At the DFT (PBE) level, AlZr₃N [Cmcm] shows a lattice constant a of 3.369 Å, a lattice constant b of 11.57 Å and a lattice constant c of 9.015 Å. Measurements on AlZr3N (Cmcm) find a = 3.369, b = 11.498, c = 8.982 Å (single crystal, single-crystal X-ray diffraction, on the paper's own axes).
At the DFT (LDA) level, GeSi₂N₄ [Pm] shows a lattice constant a of 7.718 Å, a lattice constant b of 2.952 Å and a lattice constant c of 7.725 Å.
At the DFT (PBEsol) level, a La-on-Zr substitution in ordered Hf₀.₅Zr₀.₂₅Ti₀.₂₅O₂ [I-4] (substitution level 1/4) shows a lattice constant a of 5.053 Å, a lattice constant c of 10.40 Å, a mean distance from the doped site to its 4 nearest neighbours of 2.340 Å and a change in volume per atom of 2.457 %.
At the DFT (PBEsol) level, a Si-on-Hf substitution (site 1 of 2) in ordered Hf₀.₇₅Zr₀.₂₅O₂ [I-42m] (substitution level 1/6) shows a lattice constant a of 4.998 Å, a lattice constant c of 10.35 Å, a mean distance from the doped site to its 4 nearest neighbours of 1.690 Å and a change in volume per atom of -0.930 %.